Calculations on a Sb dopant on a Ta site in orthorhombic TaTiO4 (Cmmm) (under -1% of biaxial strain in the (100) plane ({110} on the underlying tetragonal axes), 1 in 4) with PBEsol yield a cell parameter a of 6.713 Å, a unit-cell edge length b of 6.680 Å, a lattice parameter c of 2.954 Å, an average distance from the impurity site to the 6 nearest atoms of 2.136 Å and a relative change in volume per atom of 1.059 %.

Calculations on filled skutterudite Fe4LaSb12 with PBE yield a cell parameter a of 9.190 Å. Measurements on Fe4LaSb12 (Im-3) find a = 9.14 Å (powder, X-ray diffraction).

Calculations on trigonal PtSeS (P3m1) with r2SCAN+D3(BJ) yield a cell parameter a of 3.635 Å and a lattice parameter c of 15.60 Å.

With PBEsol, we obtain for orthorhombic Al4TaTi (Amm2) a cell parameter a of 3.973 Å, a unit-cell edge length b of 3.895 Å and a lattice parameter c of 12.15 Å.

With rVV10, we obtain for SnGeSb4Te8 (Cm) a cell parameter a of 28.24 Å, a unit-cell edge length b of 4.391 Å, a lattice parameter c of 7.613 Å, a crystallographic density Dx of 6.003 g/cc, an average nearest-neighbor distance of 3.037 Å and a conventional unit cell angle β of 95.18 °.

Calculations on rhombohedral graphite (C) (R-3m) (under -0.75% of biaxial strain in the (0001) plane) with rev-vdW-DF2 yield a cell parameter a of 2.447 Å and a lattice parameter c of 9.904 Å. Experiment gives unstrained C (graphite 3R, R-3m) a = 2.46, c = 10.03 Å.

Calculations on orthorhombic ordered Mg0.5Zn0.5 (Amm2) with r2SCAN yield a cell parameter a of 4.464 Å, a unit-cell edge length b of 3.019 Å, a lattice parameter c of 5.334 Å, a crystallographic density Dx of 4.144 g/cc, an average nearest-neighbor distance of 2.843 Å and an avg. distance from Zn to its 12 NNs of 2.946 Å.

Calculations on rhombohedral Ga3In2As3Sb2 (R3m) with LDA yield a cell parameter a of 4.204 Å and a lattice parameter c of 52.06 Å.

Calculations on tetragonal Al2AgNiRu (I4mm) with PBE yield a cell parameter a of 3.151 Å and a lattice parameter c of 14.40 Å.

Calculations on trigonal InCuSSe (P3m1) with PBE yield a cell parameter a of 4.057 Å and a lattice parameter c of 6.632 Å.

Calculations on tetragonal ordered GaSb0.5As0.5 (P-4m2) with PBEsol yield a cell parameter a of 4.173 Å and a lattice parameter c of 11.74 Å.

With r2SCAN, we obtain for Ti substituting for Zr in C15 ZrMo2 (Fd-3m) (1 in 8) a cell parameter a of 7.574 Å, an average distance from the impurity site to the 16 nearest atoms of 3.159 Å and a relative change in volume per atom of -0.973 %.

Calculations on trigonal SnSi4C3Ge2 (P3m1) with PBEsol yield a cell parameter a of 3.468 Å, a lattice parameter c of 14.71 Å, a crystallographic density Dx of 4.468 g/cc, an average nearest-neighbor distance of 2.013 Å and a minimum atomic pair distance r_min of 1.873 Å.

With PBE, we obtain for Cl substituting for O (next to 1 Ir and 2 Pt) in IrPtO4 (P-421m) (1 in 16) a cell parameter a of 4.639 Å, a lattice parameter c of 6.501 Å, an average distance from the impurity site to the 3 nearest atoms of 2.228 Å and a relative change in volume per atom of 4.682 %.

Calculations on IrPt3Si4 (Pm) with r2SCAN yield a cell parameter a of 5.512 Å, a unit-cell edge length b of 3.595 Å, a lattice parameter c of 5.989 Å and a conventional unit cell angle β of 90.37 °.

With PBEsol, we obtain for rhombohedral Al4NiIr2Ru (R-3m) a cell parameter a of 4.189 Å and a lattice parameter c of 20.45 Å.